Simulation summary

crystal & space group & system & functional & remark & calculated smallest direct gap [eV] & experiment \\
\hline
magnesium iodide & R-3m, #166 & biaxially strained by -1.5% in the (0001) plane & HSEsol & - & 4.584 & - \\
3R-tungsten disulphide & - & - & GFN1-xTB (tight binding) & - & 2.159 & smallest direct gap = 2.06 eV (3R, 77 K, A exciton transition energy, exciton binding not added) \\
ZnGeO2 & Cmc21, #36 & - & PBE & - & 2.014 & - \\
InGa2AlSb4 & Pm, #6 & - & PBE+D3 & doubtful: the gap is so narrow that the bands may be crossed or inverted & 0.144 & - \\
Mo2S3Te & P3m1, #156 & - & HSE06@PBE & - & 1.496 & - \\
TlScTi2S6 & Pmm2, #25 & - & PBE & - & 0.727 & - \\
SiGe & R-3m, #166 & -2% [11-20] uniaxial strain & HSE03 & - & 1.300 & - \\
Pb3Zr2TiO9 & Amm2, #38 & P = 4 GPa & PBE0 & - & 4.714 & - \\
Sc3AlB2N6 & Cm, #8 & - & LDA & - & 2.242 & - \\
Al8Te3Se3S2 & Pm, #6 & - & r2SCAN+D3(BJ) & - & 1.256 & - \\
MgZnHfSnO6 & R3, #146 & - & GW (G₀W₀@PBE) & - & 5.006 & - \\
ZnCdSe2 & P3m1 & - & HSE06 & - & 1.666 & ZnCdSe2 (alloy, F-43m): band gap = 2.1 eV (experimental value quoted from Adachi's 2009 compilation) \\
Hf3GeO8 & P-43m, #215 & - & r2SCAN & - & 4.927 & - \\
KLiTa2O6 & R3, #146 & - & HSE06@PBE & - & 4.437 & - \\
Ga3In2Sb5 & Imm2, #44 & - & r2SCAN & - & 0.209 & Ga0.6In0.4Sb (alloy, F-43m): band gap = 0.4 eV (polycrystal, 300 K, electrical and optical) \\
MoSeTe & - & 2D form, +2.4% in-plane uniaxial strain perpendicular to the shortest lattice vector, other dimensions fixed & PBE & - & 1.074 & - \\